Task: estimate the SevenNet-0 (machine-learned potential) result for Cs2Zn2BiP [P-6m2].
Answer: C44 6.13 GPa, Poisson's ratio (Hill) 0.373, polycrystalline longitudinal sound velocity 2.373 km/s, speed of sound (shear waves, polycrystal) 1.069 km/s and elastic Debye temperature θD 110.0 K

Task: estimate the GW (G₀W₀@HSE06) result for Y4C3 [I-43d] (pressure: 1.5 GPa).
Answer: calculated Eg^dir 1.026 eV

Task: estimate the DFT (PBEsol) result for ErZrCo2 [Fm-3m] (-3% (110) biaxial strain).
Answer: maximum local spin moment 2.616 μ_B and average of the two in-plane principal stresses (tension taken as positive) -6.226 GPa

Q: What does r2SCAN meta-GGA give for In3Ga4SbAs6 [Cm] (+2% (001) biaxial strain)?
A: The mean atomic volume is 26.7 Å^3/atom.

Task: estimate the HSE06 hybrid DFT result for 2H-MoTe2 [P63/mmc] (-0.75% (11-20) biaxial strain).
Answer: calculated band gap Eg 1.14 eV
Experiment gives MoTe2 (P63/mmc) a band gap of 0.85 eV (ionic gate spectroscopy).

Q: What does r2SCAN meta-GGA give for LaCoGa2 [Cmcm]?
A: The calculated band gap Eg is 0.00 eV.

Task: estimate the MACE-MPA-0 (machine-learned potential) result for YHf2Al4 [I4/mmm] (-0.8% (001) biaxial strain).
Answer: mean atomic volume 19.6 Å^3/atom

Q: What does DFT (PBEsol) give for Pd8CuNiIn6 [I4/mmm]?
A: The density of states N(E) averaged over approximately EF ± 0.4 eV is 0.497 states/eV per atom.

Q: What does MACE-MPA-0+D3(BJ) (machine-learned potential) give for Zn2CdTe3 [Cmc21]?
A: The polycrystalline shear modulus in the Voigt-Reuss-Hill approximation is 17.09 GPa, the isotropic Young's modulus in the Voigt–Reuss–Hill (VRH) scheme is 45.90 GPa, the Poisson's ratio (Hill) is 0.343, the polycrystalline longitudinal sound velocity is 3.559 km/s, the speed of sound (shear waves, polycrystal) is 1.740 km/s and the elastic Debye temperature θD is 185.8 K.

Q: What does EAM (force field) give for Ta2W9Mo [P-3m1] (+0.8% (11-20) biaxial strain)?
A: The elastic strain energy is 3.135 meV per atom and the average of the two in-plane principal stresses (tension taken as positive) is 3.837 GPa.

Q: What does r2SCAN0 give for MgZnV2O6 [Amm2] (↑↑ spin arrangement)?
A: The magnetic moment is 0.20 μ_B/atom.

Task: estimate the r2SCAN meta-GGA result for SrIrFe [Imma].
Answer: polycrystalline longitudinal sound velocity 4.011 km/s, speed of sound (shear waves, polycrystal) 2.027 km/s and elastic Debye temperature θD 254.4 K

Task: estimate the PET-OMat-S (machine-learned potential) result for TaNi [Pnma].
Answer: polycrystalline shear modulus in the Voigt-Reuss-Hill approximation 49.48 GPa, isotropic Young's modulus in the Voigt–Reuss–Hill (VRH) scheme 137.1 GPa, Poisson's ratio (Hill) 0.386, polycrystalline longitudinal sound velocity 4.427 km/s, speed of sound (shear waves, polycrystal) 1.909 km/s and elastic Debye temperature θD 262.4 K

Task: estimate the DFT (PBEsol) result for CrFe5Al2 [I4/mmm] (+2.4% uniaxial strain along [001]).
Answer: mean atomic volume 11.0 Å^3/atom

Task: estimate the HSE06 hybrid DFT result for BaHSI [P63mc].
Answer: calculated Eg^dir 5.025 eV

Task: estimate the PET-OMat-S (machine-learned potential) result for Cd6ZnS2Se5 [R3m].
Answer: C44 14.87 GPa, Poisson's ratio (Hill) 0.341, polycrystalline longitudinal sound velocity 3.721 km/s, speed of sound (shear waves, polycrystal) 1.830 km/s and elastic Debye temperature θD 201.7 K

Task: estimate the DD-r2SCANH result for RbTl2TaSe4 [I-42m].
Answer: calculated band gap Eg 3.20 eV

Q: What does HSE06 hybrid DFT give for CuMoSe4 [P-1]?
A: The calculated band gap Eg is 0.00 eV.

Task: estimate the DFT-LDA result for Ru2Al3 [I4/mmm] (uniaxial strain ∥ [100]: -1.5%) (remark: doubtful: the average over energy may be far from the value at the Fermi level itself, and can even change the other way).
Answer: density of states N(E) averaged over approximately EF ± 0.2 eV 0.276 states/eV per atom

Task: estimate the PET-MAD-S 1.6 (machine-learned potential) result for Zn2Cd3SeTe4 [Cm].
Answer: mean atomic volume 31.1 Å^3/atom

Q: What does r2SCAN meta-GGA give for CsGeO6I [P312] (remark: doubtful: two programs disagree under PBEsol)?
A: The reciprocal of the direction-averaged inverse hole effective mass is 2.779 m0.

Q: What does MACE-MPA-0 (machine-learned potential) give for Hf2TaFe4Ge4 [Immm]?
A: The formation energy from the elements is -0.36 eV per atom.

Q: What does MS-B86bl give for Ni7GaAs2 [I4/mmm]?
A: The calculated band gap Eg is 0.00 eV.

Q: What does PET-MAD-S 1.6 (machine-learned potential) give for CsCl-type SrTe [Pm-3m] (at 1 GPa)?
A: The mean atomic volume is 32.9 Å^3/atom.

Task: estimate the PET-OMAD-S (machine-learned potential) result for HfSnO4 [Pmn21] (uniaxial strain ∥ [001]: +3%).
Answer: mean atomic volume 12.4 Å^3/atom

Task: estimate the r2SCAN meta-GGA result for an atomically thin sheet of Ge2S3Te.
Answer: unit-cell parameter a 3.454 Å, unit-cell parameter b 12.37 Å, mean nearest-neighbour distance 2.460 Å, distance between the outermost atomic planes 3.805 Å, min. Te–1NN distance 2.752 Å and longest Te–neighbour distance in the first coordination sphere 2.824 Å

Task: estimate the HSE06 hybrid DFT result for Ba2InO4 [I4/mmm].
Answer: formation energy from the elements -1.97 eV per atom

Task: estimate the HSE06 hybrid DFT result for V7Zn [I4/mmm].
Answer: calculated band gap Eg 0.00 eV

Task: estimate the PBEsol+DMFT result for Mn4CoIr7Al4 [P-43m].
Answer: largest screened d-shell local moment in the paramagnetic phase 3.608 μ_B and largest instantaneous d-shell magnetic moment 3.768 μ_B

Q: What does r2SCAN meta-GGA give for Hf2NiSi2 [C2/m] (-2.4% (001) biaxial strain)?
A: The longest Ni–neighbour distance in the first coordination sphere is 2.406 Å and the lattice strain perpendicular to the (001) planes is 2.005 %.

Task: estimate the HSE06 hybrid DFT result for D019 Ti3In [P63/mmc] (remark: doubtful: it includes the strain energy of another functional's geometry).
Answer: formation energy from the elements -0.14 eV per atom

Q: What does HSE06 hybrid DFT give for CuAgHgSiS4 [I-4]?
A: The mean atomic volume is 20.9 Å^3/atom.